Computed values

crystal, space group, case, functional, result, measured
barium silver arsenide BaAg2As2, #139, -, DFT (r2SCAN), theoretical density 7.09 g/cc; decomposition energy ΔEd (compound minus competing phases) 17 meV/atom; cohesive energy Ec 3.28 eV/atom; DOS at EF 0.31 per eV per atom, -
Eu4BrCl6F, #31, -, r²SCAN+rVV10, volume 23.5 Å³ per atom, -
NaLi4NBr2, #166, -, hybrid DFT (HSE06), calculated energy gap 2.51 eV, -
cesium niobium rhenium selenide Cs2Nb3Re3Se6, #174, -, r²SCAN+rVV10, G 20 GPa; Young's modulus 50 GPa, -
lithium niobate-type FeTiO3, -, -, DFT (r2SCAN), volume 10.2 Å³ per atom, FeTiO3 (R-3): volume = 10.53 Å³/atom (diffraction)
titanium chromium silicide Ti2CrSi6, #17, spin polarization neglected, DFT (r2SCAN), theoretical density 4.44 g/cc; cohesive energy Ec 4.93 eV/atom; DOS at EF 0.361 per eV per atom, -
ordered K0.5Na1.5O, #122, -, hybrid DFT (HSE06), calculated smallest valence-to-conduction band separation at the same k-point 3.27 eV; theoretical density 2.41 g/cc; decomposition energy ΔEd (compound minus competing phases) 52 meV/atom, -
tantalum nitride Ta5N6, #189, -, DFT (r2SCAN), theoretical density 12.12 g/cc; decomposition energy ΔEd (compound minus competing phases) 328 meV/atom; cohesive energy Ec 7.23 eV/atom; DOS at EF 0.23 per eV per atom, -